| Formula | Space group | System | Theory | Volume [Å³ per atom] | experiment |
|---|---|---|---|---|---|
| TaNbC2 | P-6 | +1.2% biaxial strain in the (0001) plane | PET-MAD-S 1.6 (machine-learned potential) | 12.5 | - |
| NbTaAs2 | Pm | - | r2SCAN | 20.0 | - |
| Sn2HfSiO8 | Pm | - | MACE-MPA-0 (machine-learned potential) | 11.4 | - |
| Ga2AlN3 | P3m1 | - | r2SCAN | 11.1 | - |
| Ge5Si11 | Pm | - | r2SCAN | 20.9 | - |
| InGaZnO4 | R3m | +1% uniaxial strain along [11-20] | PBEsol | 11.7 | - |
| ScIn2Al2N5 | R3m | - | SevenNet-l3i5 (machine-learned potential) | 13.5 | - |
| Hf3PbBa2O9 | P4/mmm | - | PBE | 14.6 | - |
| Co6WTa | P-6m2 | biaxially strained by -0.75% in the (11-20) plane | EAM (force field) | 12.3 | - |
| SiGe | Pm | uniaxial strain ε = -2% along [001] | PBEsol | 21.2 | - |
| Sn2Li7 | Cmmm | - | r2SCAN+rVV10 | 17.7 | volume = 17.84 Å³/atom (diffraction) |
| copper cobaltite | R3m | uniaxial strain ε = +2% along [0001] | PBEsol | 9.3 | - |